Calculated properties

When CaMg2Bi2 (P-3m1) is calculated with PBEsol, the bulk modulus B_0 is 38 GPa. Experimentally, it has a bulk modulus of 36 GPa (resonant ultrasound spectroscopy).

We ran PBE on Sc2GaAl (Cmmm) and found that its lattice parameter a is 6.271 Å, its cell parameter along the b axis is 7.765 Å, its c-axis length is 3.145 Å, its ρ is 4.048 g cm⁻³, its mean nearest-neighbour distance is 2.949 Å and its shortest Ga–X distance (X in the first shell) is 2.949 Å.

When MoSTe (R3m, rhombohedral) (-2.4% biaxial strain in the (0001) plane, other dimensions held) is calculated with rev-vdW-DF2, the minimum optical phonon frequency ω_min at the Γ point (imaginary modes negative) is 160.5 cm⁻¹.

When Sb2GaP3 (Imm2, orthorhombic) is calculated with PBEsol, the ρ is 5.296 g cm⁻³, the mean nearest-neighbour distance is 2.498 Å, the lattice parameter a is 3.881 Å, the cell parameter along the b axis is 15.84 Å and the average distance from the Sb site to its 4 nearest neighbors is 2.690 Å.

We ran PBE on B3N2P (Imm2) and found that its computed band-gap energy is 0.72 eV.

We ran PBE on PdCo3Si4 (R3, rhombohedral) and found that its atomic volume is 11.7 A^3/atom.

When BaCaTi2O6 (Fm-3m) (+3% biaxial strain in the (110) plane, other dimensions held) is calculated with PBEsol, the mean nearest-neighbour distance is 2.146 Å, the shortest Ca–X distance (X in the first shell) is 2.765 Å and the d_max from Ca to its first coordination shell is 2.848 Å.

We ran EAM (force field) on hcp Al and found that its Hill shear modulus is 31.19 GPa, its Hill-averaged Young's modulus is 82.98 GPa, its C11 is 130.9 GPa, its C12 is 62.38 GPa, its C13 is 53.44 GPa and its C33 is 133.0 GPa. Measurements on Al (Fm-3m) find a Young's modulus of 70.3 GPa (293 K). Measurements on Al (fcc, Fm-3m) find a shear modulus of 25 GPa (298 K).

When TaZrGe2 (Pmm2, orthorhombic) (at 2.5 GPa) is calculated with LDA, the DOS within ~0.2 eV of E_F is 0.484 states/eV per atom.

When cubic CaTiO3 (Pm-3m) (started as Cmmm) is calculated with r2SCAN, the computed lowest direct bandgap is 2.818 eV. As measured, CaTiO3 (orthorhombic perovskite, Pnma) has a smallest direct gap of 3.5 eV (Gamma-Gamma, approximate).

We ran PBE on BN (F-43m, cubic) (+2.4% uniaxial strain along [110]) and found that its minimum optical phonon frequency ω_min at the Γ point (imaginary modes negative) is 962.2 cm⁻¹ and its one-third of the trace of the high-frequency dielectric tensor is 4.641. Experiment gives unstrained BN (cubic, F-43m) an electronic permittivity of 4.5 (300 K).

When cubic spinel In2ZnS4 is calculated with PBEsol, the atomic volume is 21.2 A^3/atom. In the lab, it shows a volume of 21.21 Å³/atom (diffraction).

We ran LDA on GeBiSbSe4 (I-4m2, tetragonal) and found that its ΔH_f is -0.13 eV atom⁻¹.

We ran PET-OMAD-S (machine-learned potential) on SnGe2 (Pnnm, orthorhombic) (remark: doubtful: it relaxed to a cell whose proportions differ from the given one's by over 8%; without LO-TO splitting) and found that its highest Γ-point phonon frequency is 212 cm⁻¹.

When La2Si2O7 (P21/m) is calculated with r2SCAN+D3(BJ)-ATM, the low-frequency dielectric constant is 10.6.

When CuLi2TlO2 (I4mm, tetragonal) is calculated with MACE-MPA-0 (machine-learned potential), the Hill shear modulus is 12.80 GPa, the Hill-averaged Young's modulus is 35.57 GPa, the C11 is 86.33 GPa, the C12 is 42.80 GPa, the C13 is 39.31 GPa and the C33 is 70.40 GPa.

We ran PBEsol on In5CuSe8 (P-42m, tetragonal) (+1% biaxial strain in the (001) plane) and found that its lattice parameter a is 5.809 Å, its c-axis length is 11.31 Å, its ρ is 5.524 g cm⁻³, its mean nearest-neighbour distance is 2.528 Å, its shortest Cu–X distance (X in the first shell) is 2.416 Å and its d_max from Cu to its first coordination shell is 2.416 Å.

We ran r2SCAN on SnTiSr2O6 (P4/mmm, tetragonal) and found that its atomic volume is 12.7 A^3/atom.

When hexagonal InN (+3% biaxial strain in the (0001) plane, other dimensions held) is calculated with PBE, the computed band-gap energy is 0.00 eV. Experimentally, unstrained InN (wurtzite, P63mc) has a band gap of 0.7 eV (298 K, approximate).

We ran PBEsol on Sn2Zn3Pt3 (Pm, monoclinic) and found that its ΔH_f is -0.38 eV atom⁻¹.

When rock-salt CaTe (+2% uniaxial strain along [001], other dimensions held) is calculated with GW (G0W0@PBE), the computed band-gap energy is 2.82 eV. In experiments on unstrained CaTe (Fm-3m), the optical gap is 4.1 eV.

We ran r2SCAN+rVV10 on Al3ScO6 (P-3m1, trigonal) and found that its directionally averaged hole effective mass (harmonic mean) is 0.838 m_0.

We ran PBE on AgSb2Au (Cmmm) (at 4.5 GPa) and found that its DOS within ~0.2 eV of E_F is 0.391 states/eV per atom and its average Fermi velocity is 12.07 10⁵ m/s.

When AlGaNP (Pmm2, orthorhombic) is calculated with PBEsol (remark: doubtful), the DOS within ~0.2 eV of E_F is 0.049 states/eV per atom.